Compound  Space group  System  Functional  Remark  Result  lab value
Yb2AgAuIn4  Amm2  -3% uniaxial strain along [010]  r²SCAN  doubtful: the average over energy may be far from the value at the Fermi level itself, and can even change the other way  density of states within about 0.2 eV of the Fermi energy 1.930 states/eV per atom  -
UBi2O6  P-3m1  +3% biaxial strain in the (0001) plane, other dimensions held  HSE06  -  me* 3.63 m₀  -
In2Al2BP5  Cm  -2.4% biaxial strain in the (010) plane  HSE06  -  atomic volume 19.6 Å^3/atom  -
Rh3IrAl4  P4/mmm  at 5 GPa  TM  -  density of states within about 0.2 eV of the Fermi energy 0.260 states/eV per atom  -
PoPBr  P3m1  -  rev-vdW-DF2  -  atomic volume 27.3 Å^3/atom  -
Li2CN2  I4/mmm  +0.5% biaxial strain in the (001) plane  LDA  -  ε(0) 5.0  -
CoCu5  Cmmm  at 5 GPa  AM05  -  net spin moment 0.19 μB/atom  -
RaAg2SiS4  I222  on the lattice of RaAg2SiSe4  HSE06  -  me* 0.29 m₀  -
VSn2  Fddd  -  HSE06  -  ΔEf -0.08 eV atom⁻¹  -
UCu2Sn2  P4/nmm  -  PBEsol  -  ΔEf 0.05 eV atom⁻¹  -
La2Cd2Ge  Cmcm  +1.5% uniaxial strain along [100], other dimensions held  PBEsol  -  calculated bandgap energy 0.00 eV  -
Ca6Zn2N  Fm-3m  -  PBEsol  -  atomic volume 26.5 Å^3/atom  -
stannite Cu2HgGeS4  I-42m  -  HSE06  -  calculated bandgap energy 1.18 eV  Cu2HgGeS4 (high-temperature orthorhombic, Pmn21): band gap = 1.6 eV
AlBiSe  P2_1/m  -  HSE06+D3  -  calculated minimum direct band gap 1.268 eV  -
C2H6Zn  P2_1/c  at 8 GPa  HSE06+D3  -  lattice parameter a 3.438 Å; lattice parameter b 6.260 Å; unit-cell parameter c 6.543 Å; ρ 2.549 g/cm³; mean nearest-neighbour distance 1.179 Å; minimum first-shell distance around Zn 1.922 Å  C2H6Zn (P21/c): a = 7.457 Å (single crystal, 150 K, single-crystal X-ray diffraction, on the paper's own axes)
Fe3PtNi2  Cmmm  -  WC  -  density of states within about 0.2 eV of the Fermi energy 0.634 states/eV per atom; spin polarization near EF -33.66 %; largest local spin magnetic moment μ_spin 2.648 Bohr magnetons  -